{"compound": "gamma-trilithium vanadate", "experimental value": "Li3VO4 (Pmn21): optical gap 3.87 eV (single crystal, UV-visible transmission edge)", "method": "PBEsol", "calculated band-gap energy [eV]": 3.9}
{"compound": "MnFe₃Ni₄", "space_group": "#10", "system": "(001)-plane biaxial strain: -0.75%", "method": "PBEsol", "calculated band-gap energy [eV]": 0.0}
{"compound": "RhCo₃Si₄", "space_group": "#146", "system": "(0001)-plane biaxial strain: +1.6%", "method": "mBJ", "calculated band-gap energy [eV]": 0.0}
{"compound": "rock salt zinc monoxide", "space_group": "#225", "system": "(110)-plane biaxial strain: -1%", "experimental value": "unstrained ZnO (P63mc): band gap 3.37 eV (300 K)", "method": "GW (G₀W₀@PBE)", "calculated band-gap energy [eV]": 1.9}
{"compound": "Au2In", "space_group": "I4/mmm", "system": "on the lattice of Au2Al", "method": "LDA", "calculated band-gap energy [eV]": 0.0}
{"compound": "Na2S", "space_group": "P63/mmc", "method": "PBE0", "calculated band-gap energy [eV]": 3.4}
{"compound": "Nb2Ru3Co3", "space_group": "P-4m2", "system": "+1% uniaxial strain along [100]", "method": "RPBE", "calculated band-gap energy [eV]": 0.0}
{"compound": "Rb₃Cl₂Br", "space_group": "#187", "system": "uniaxial strain ∥ [0001]: +1.2%", "method": "HSE06@PBE", "calculated band-gap energy [eV]": 5.3}
{"compound": "Ga₆Al₂NP₇", "space_group": "#6", "system": "(100)-plane biaxial strain: -0.8%", "method": "rSCAN", "calculated band-gap energy [eV]": 1.0}
{"compound": "CdI2-type magnesium dibromide", "system": "(0001)-plane biaxial strain: +1%", "experimental value": "unstrained MgBr2 (P-3m1): band gap 8.2 eV", "method": "PBE+D3(BJ)", "calculated band-gap energy [eV]": 4.2}
{"compound": "half-Heusler TiNiSi", "system": "uniaxially strained by +1.6% along [111], zero transverse strain", "method": "PBEsol", "calculated band-gap energy [eV]": 0.7}
{"compound": "Mg₂CaHgO₄", "space_group": "#160", "system": "5 GPa", "method": "HSE06", "calculated band-gap energy [eV]": 2.6}